Calculated properties

Crystal, Space group, Case, Theory, Remark, Result, measured
rhombohedral In6GaTe6Se, "R3m, rhombohedral", -, PET-MAD-S 1.6 (machine-learned potential), -, G_VRH 17.09 GPa; E_VRH 44.58 GPa; C11 61.88 GPa; C12 26.98 GPa; C13 27.26 GPa; C33 55.14 GPa, -
Cu, Fm-3m, -, PET-OMat-S (machine-learned potential), -, G_VRH 48.92 GPa; E_VRH 131.9 GPa; C11 177.9 GPa; C12 128.9 GPa; C44 77.51 GPa, "shear modulus 45 GPa (fcc), Young's modulus 129.8 GPa (isotropic), C11 168.4 GPa (single crystal, 300 K), C12 121.4 GPa (single crystal, 300 K), C44 75.4 GPa (cubic, single crystal, 298 K)"
trigonal K3NaTe2O8, "P-3m1, trigonal", -, DFT-r2SCAN, -, G_VRH 15.59 GPa; E_VRH 40.11 GPa; C11 53.63 GPa; C12 20.75 GPa; C13 11.77 GPa, -
tetragonal YAg2B2C, "I4/mmm, tetragonal", -, PET-OMat-S (machine-learned potential), -, G_VRH 26.55 GPa; E_VRH 74.52 GPa; C11 154.1 GPa; C12 146.6 GPa; C13 80.45 GPa; C33 235.0 GPa, -
MgHg2Zn2S5, Imm2, -, MACE-MPA-0 (machine-learned potential), -, G_VRH 21.32 GPa; E_VRH 56.90 GPa; ν (Hill average) 0.334; longitudinal sound velocity vl (polycrystalline) 4.099 km/s; transverse sound velocity vt of the polycrystalline aggregate 2.045 km/s; θD^el 239.0 K, -
rhombohedral RuPtNi2Al4, "R-3m, rhombohedral", -, SevenNet-0 (machine-learned potential), -, G_VRH 32.08 GPa; E_VRH 90.80 GPa; C11 242.8 GPa; C12 155.6 GPa; C13 138.7 GPa; C33 254.5 GPa, -
monoclinic ZrTi6N7, "C2/m, monoclinic", -, GFN1-xTB (tight binding), -, G_VRH 112.5 GPa; E_VRH 290.1 GPa, -
ZrHfSiN, R3m, -, PET-MAD-S 1.6 (machine-learned potential), -, G_VRH 85.85 GPa; E_VRH 219.2 GPa; C11 261.0 GPa; C12 96.15 GPa; C13 110.0 GPa; C33 328.9 GPa, -
orthorhombic SnSrHf2O6, "Pmm2, orthorhombic", -, MACE-MPA-0 (machine-learned potential), -, G_VRH 65.23 GPa; E_VRH 169.1 GPa; ν (Hill average) 0.296; longitudinal sound velocity vl (polycrystalline) 5.456 km/s; transverse sound velocity vt of the polycrystalline aggregate 2.937 km/s; θD^el 400.6 K, -
6H-ZnS, "P63mc, hexagonal", P63mc configuration 2 prior to optimization, Stillinger-Weber (force field), -, G_VRH 22.19 GPa; E_VRH 60.91 GPa; C11 110.8 GPa; C12 65.06 GPa; C13 63.16 GPa; C33 111.5 GPa, "ZnS (phase not stated): Young's modulus 74.5 GPa (FLIR grade); ZnS (sphalerite, F-43m): shear modulus 31.5 GPa (298 K)"
hcp Fe, -, -, MEAM (force field), -, G_VRH 46.79 GPa; E_VRH 128.8 GPa; C11 234.6 GPa; C12 157.8 GPa; C13 124.4 GPa; C33 281.9 GPa, "Fe (Im-3m): shear modulus 81 GPa (industrial pure iron), Young's modulus 197 GPa (refined iron)"
trigonal Cu2InGaO4, "P-3m1, trigonal", -, RPBE, -, G_VRH 32.29 GPa; E_VRH 88.33 GPa; C11 151.0 GPa; C12 65.57 GPa; C13 78.34 GPa, -
orthorhombic PbSiO3, "Cmcm, orthorhombic", -, PBE+D3(BJ), -, G_VRH 76.37 GPa; E_VRH 191.6 GPa; ν (Hill average) 0.254; longitudinal sound velocity vl (polycrystalline) 5.253 km/s; transverse sound velocity vt of the polycrystalline aggregate 3.016 km/s, PbSiO3 (amorphous): Young's modulus 44.08 GPa
Sn3S2Se, P-3m1, -, DFT (LDA), -, G_VRH 32.51 GPa; E_VRH 83.15 GPa; C11 105.1 GPa; C12 33.00 GPa; C13 50.66 GPa; C33 84.93 GPa, -
cubic PbSrTi2O6, "Fm-3m, cubic", -, DFT (LDA), -, G_VRH 114.3 GPa; E_VRH 288.8 GPa; C11 362.6 GPa; C12 123.9 GPa; C44 111.0 GPa, -
tetragonal LaSH, "P4/nmm, tetragonal", -, PBE+D3, -, G_VRH 42.10 GPa; E_VRH 106.5 GPa; C11 150.2 GPa; C12 63.22 GPa; C13 53.27 GPa; C33 80.27 GPa, -
GaSb, -, -, MACE-MPA-0+D3(BJ) (machine-learned potential), -, G_VRH 25.53 GPa; E_VRH 66.21 GPa; C11 73.14 GPa; C12 44.85 GPa; C44 37.89 GPa; ν (Hill average) 0.297, "shear modulus 34.2 GPa (isotropic average of measured elastic constants), Young's modulus 88 GPa (zincblende, isotropic polycrystal average), C11 88.5 GPa (single crystal, 298 K, adiabatic), C12 40.3 GPa (cubic), C44 43.25 GPa, Poisson's ratio 0.31 (zincblende)"
monoclinic Hg4SSe3, "Cm, monoclinic", -, Stillinger-Weber (force field), -, G_VRH 20.00 GPa; E_VRH 53.56 GPa; ν (Hill average) 0.339; longitudinal sound velocity vl (polycrystalline) 3.176 km/s; transverse sound velocity vt of the polycrystalline aggregate 1.568 km/s; θD^el 174.0 K, -
monoclinic Ti3VNi2Al6, "P2/m, monoclinic", -, PET-OMat-S (machine-learned potential), -, G_VRH 58.01 GPa; E_VRH 151.1 GPa, -
trigonal Li2AlGa2As, "P3m1, trigonal", -, PET-OMAD-S (machine-learned potential), -, G_VRH 25.08 GPa; E_VRH 64.75 GPa; C11 91.95 GPa; C12 48.69 GPa; C13 26.35 GPa; C33 82.74 GPa, -
SrPbO3, Pm-3m, -, DFT-PBE, -, G_VRH 56.95 GPa; E_VRH 144.0 GPa; C11 211.7 GPa; C12 46.63 GPa; C44 44.26 GPa; ν (Hill average) 0.264, -
WReS6, P4/m, -, MACE-MPA-0 (machine-learned potential), -, G_VRH 24.31 GPa; E_VRH 66.69 GPa; C11 152.5 GPa; C12 60.05 GPa; C13 33.84 GPa; C33 221.0 GPa, -
monoclinic LiPSe2, "C2/m, monoclinic", -, DFT-PBE, -, G_VRH 12.36 GPa; E_VRH 30.04 GPa; relative energy E_rel (reference: Cc structure) 25.68 meV atom⁻¹; ν (Hill average) 0.216; longitudinal sound velocity vl (polycrystalline) 3.032 km/s; transverse sound velocity vt of the polycrystalline aggregate 1.826 km/s, -
cubic Hf3CrN4, "Pm-3m, cubic", with the lattice vectors of Hf3TiN4, SevenNet-l3i5 (machine-learned potential), -, G_VRH 93.95 GPa; E_VRH 248.4 GPa; C11 421.2 GPa; C12 138.0 GPa; C44 70.97 GPa; ν (Hill average) 0.322, -
orthorhombic Sn2GeSiO8, "Cmm2, orthorhombic", -, SevenNet-l3i5 (machine-learned potential), -, G_VRH 112.8 GPa; E_VRH 284.4 GPa; ν (Hill average) 0.261; longitudinal sound velocity vl (polycrystalline) 7.588 km/s; transverse sound velocity vt of the polycrystalline aggregate 4.315 km/s; θD^el 649.0 K, -
cubic Ca2OsGaO6, "Fm-3m, cubic", -, MACE-MPA-0 (machine-learned potential), not the ground state, G_VRH 61.41 GPa; E_VRH 163.8 GPa; C11 258.9 GPa; C12 116.8 GPa; C44 55.73 GPa; ν (Hill average) 0.334, -
cubic BN, "Fm-3m, cubic", -, DFT-PBEsol, -, G_VRH 342.6 GPa; E_VRH 800.1 GPa; C11 577.2 GPa; C12 313.1 GPa; C44 634.7 GPa, "BN (cubic (c-BN), F-43m): shear modulus 405 GPa; BN (hexagonal, P63/mmc): Young's modulus 33.9 GPa (ceramic, 297 K, hot-pressed, 97% BN, perpendicular to molding pressure)"
hexagonal Y2O3, "P-3m1, trigonal", -, DFT-PBEsol, -, G_VRH 51.42 GPa; E_VRH 138.6 GPa; C11 259.2 GPa; C12 149.5 GPa; C13 101.3 GPa, "Y2O3 (Ia-3): shear modulus 66.3 GPa (single crystal, 295 K, Brillouin spectroscopy), Young's modulus 175 GPa (298 K)"
tetragonal CsMgBi, "P4/nmm, tetragonal", -, PBEsol+SOC, -, G_VRH 10.23 GPa; E_VRH 25.27 GPa; C11 39.13 GPa; C12 6.21 GPa; C13 9.46 GPa; C33 19.94 GPa, -
SnSi3, Cmcm, -, DFT (LDA), -, G_VRH 52.34 GPa; E_VRH 128.8 GPa; ν (Hill average) 0.231; empirically predicted hardness HV 7.904 GPa; longitudinal sound velocity vl (polycrystalline) 6.323 km/s, -
rhombohedral Sc2AlBiO6, "R3, rhombohedral", -, SevenNet-0 (machine-learned potential), -, G_VRH 60.88 GPa; E_VRH 161.2 GPa; C11 254.5 GPa; C12 127.3 GPa; C13 104.1 GPa; C33 204.8 GPa, -
tetragonal YScSi, "I4/mmm, tetragonal", -, PET-OMat-S (machine-learned potential), -, G_VRH 46.12 GPa; E_VRH 113.3 GPa; C11 113.2 GPa; C12 46.58 GPa; C13 39.60 GPa; C33 151.1 GPa, -